DFT results

With r2SCAN, we obtain for SrBe₃O₄ (P6₃22, no. 182) an atomic volume of 10.2 A^3/atom. Experiment gives SrBe3O4 (P-62c) a volume of 10.21 Å³/atom (diffraction).